Calculated properties

palladium ditelluride (PdTe2) in #61 was studied in rev-vdW-DF2, where its energy relative to the pyrite phase equals -4.910 meV atom⁻¹.
HfSnO4 in #115 was studied in DFT (PBE), where its mean atomic volume equals 12 Å³ per atom.
Within PW91, Co3NiCu3Zn in #187 is found to have a theoretical VBM–CBM gap of 0.0 eV.
CsRbSc2Se4 in #12 (-1.5% [001] uniaxial strain) was studied in RPBE, where its theoretical VBM–CBM gap equals 1.4 eV.
Within SevenNet-l3i5 (machine-learned potential), CoZnO2 in #166 (initial structure: C2/m) is found to have a relative energy E_rel (reference: P3m1 structure) of 77.22 meV atom⁻¹.
Within DFT (PBE), CaF2-type platinum dialuminide is found to have a unit cell dimension a of 5.945 Å, a volumetric mass density of 7.874 g/cm3, an average nearest-neighbour interatomic distance of 2.574 Å, a distance from aluminum to the closest atom in its first coordination shell of 2.574 Å and a longest center-to-vertex distance in the Al coordination polyhedron of 2.574 Å. As measured, PtAl2 (Fm-3m) has a = 5.923 Å (polycrystal, XRD) and a density of 7.963 g/cm³ (X-ray).
Within HSE03, alpha-PbO2-type SnO2 in Pbcn is found to have a theoretical VBM–CBM gap of 2.8 eV. When SnO2 (Pbcn) is measured, the band gap is 3.74 eV (film, optical transmission).
Within PET-OMat-S (machine-learned potential), Li6MnCl8 in Fm-3m is found to have a longitudinal wave velocity of the polycrystalline aggregate of 4.638 km s⁻¹, a polycrystalline transverse sound velocity of 2.736 km s⁻¹ and a θD from elastic constants of 341.3 K.
In2Al3N5 in #166 (+2.4% isotropic strain within the (0001) plane) was studied in DFT (LDA), where its me* equals 0.31 mₑ.
Within DFT (PBEsol), Pb3SnRu2O9 in #123 ((110)-plane biaxial strain: +1.5%, cell clamped out of plane) (remark: doubtful) is found to have an E_strained − E_unstrained of 6.264 meV atom⁻¹.
chalcopyrite silver aluminium selenide (-1.5% isotropic strain within the (100) plane) was studied in PET-OMAD-S+D3(BJ) (machine-learned potential), where its E_strained − E_unstrained equals 1.515 meV atom⁻¹ and its mean in-plane normal stress in the tension-positive convention equals -0.725 GPa.
Li6In5Al in #156 (at 5 GPa) was studied in DFT (LDA), where its mean atomic volume equals 17 Å³ per atom.
Y2ScInN4 in #139 was studied in PET-OMat-S+D3(BJ) (machine-learned potential), where its E − E(I-4m2 ordering) equals 1.277 meV atom⁻¹.
Within rigid-ion Morse (force field), MnGeO3 in R3c (remark: not the ground state; doubtful) is found to have a mean atomic volume of 10 Å³ per atom. In experiments on MnGeO3 (Pbca), the volume is 12.20 Å³/atom (diffraction).
Within MACE-MPA-0 (machine-learned potential), Sn2Ge7Si in #160 (remark: without LO-TO splitting) is found to have an ω_max(Γ) of 336 cm-1.
Ge2N2O in #36 (at 4 GPa) was studied in DFT (PBEsol), where its mean atomic volume equals 13 Å³ per atom. As measured, Ge2N2O (Cmc21) at ambient pressure has a volume of 13.68 Å³/atom (diffraction).
Within DFT (PBEsol), BiMnO3 in P4mm is found to have a DOS near EF (about ±0.2 eV) of 0.202 states/eV per atom, a spin polarization near the Fermi level of 27.61 % and a largest on-site spin moment of 3.490 μB. In the lab, BiMnO3 (monoclinic perovskite, C2) shows an ordered moment of 3.2 μB (for Mn, 20 K, neutron powder diffraction).
Within hybrid DFT (HSE06), Ge4SSe3 in #6 (at 6 GPa) is found to have a theoretical VBM–CBM gap of 0.6 eV. When GeS0.25Se0.75 (alloy, Pnma) is measured, the band gap is 1.27 eV (nanostructure, diffuse reflectance).
Within DFT (r2SCAN), CoAs in Pnma is found to have a DOS near EF (about ±0.2 eV) of 0.606 states/eV per atom, a shear modulus (VRH average) of 90.88 GPa, a VRH Young's modulus of 231.5 GPa, a polycrystalline Poisson's ratio ν (Hill average) of 0.274, a longitudinal wave velocity of the polycrystalline aggregate of 5.862 km s⁻¹ and a polycrystalline transverse sound velocity of 3.272 km s⁻¹.
Within PBEsol+U, Ge2HfTiO6 in I4mm is found to have a theoretical VBM–CBM gap of 1.5 eV.
Ba2TiSnO6 in #123 ((110)-plane biaxial strain: -3%, cell clamped out of plane) was studied in DFT (PBE), where its mean in-plane normal stress in the tension-positive convention equals -12.82 GPa.
Within DFT (r2SCAN), Pb3HgTe4 in #160 is found to have a me* of 0.12 mₑ.
Within hybrid DFT (HSE06), Ag2Sc2TeSe3 in #42 is found to have a theoretical minimum direct band gap of 2.127 eV.
Within SevenNet-0 (machine-learned potential), TaZrW2 in #10 is found to have a shear modulus (VRH average) of 17.08 GPa, a VRH Young's modulus of 49.66 GPa, a polycrystalline Poisson's ratio ν (Hill average) of 0.454, a longitudinal wave velocity of the polycrystalline aggregate of 3.727 km s⁻¹, a polycrystalline transverse sound velocity of 1.080 km s⁻¹ and a θD from elastic constants of 139.5 K.